HSE06@PBE gives an isolated sheet of In3Ga3S2Se4 (remark: doubtful) a CBM depth below vacuum of 3.86 eV. optB88-vdW gives FeLi3 (Pm-3m) a net magnetic moment μ of 0.60 Bohr magnetons per atom. DFT-PBEsol predicts that Co2Pd (P-3m1) (-3% biaxial strain in the (0001) plane) has a (0001) out-of-plane strain of 2.043 %. MACE-MPA-0 (machine-learned potential) predicts that Ba2SrTi3O9 (P4mm) (-1.5% biaxial strain in the (100) plane) has an atomic volume of 12.8 Å³/atom. MACE-MPA-0 (machine-learned potential) gives AuLiTe4 (P2/c) an atomic volume of 30.2 Å³/atom. DFT-PBE gives ordered GaP0.25As0.75 (Pmm2) a ΔE_f of -0.36 eV/atom. vdW-DF-cx predicts that TiSiO4 (Pmma) has a calculated band gap E_g of 3.37 eV. PET-OMAD-S (machine-learned potential) gives TiReS2Se2 (R3m) (remark: doubtful: it includes the strain energy of another functional's geometry) a ΔE_f of -0.69 eV/atom. PET-OMAD-S (machine-learned potential) predicts that an isolated sheet of WTe2 (+1% in-plane biaxial strain) has an E(ε) − E(0) of 2.111 meV/atom and an average in-plane stress σ_2D (+ tensile, − compressive) of 0.918 N/m. DFT-PBE predicts that Zr3Co2Ga6 (Pmmn) has a ΔE_f of -0.49 eV/atom. DFT-r2SCAN gives body-centered cubic W an atomic volume of 16.0 Å³/atom. As measured, W (Im-3m) has a volume of 15.85 Å³/atom (diffraction). DFT-PBEsol gives Li4Mg2PbSn (R-3m) (under uniaxial strain of -1.5% in the [0001] direction) a density of states within about 0.2 eV of the Fermi energy of 0.226 states/eV per atom.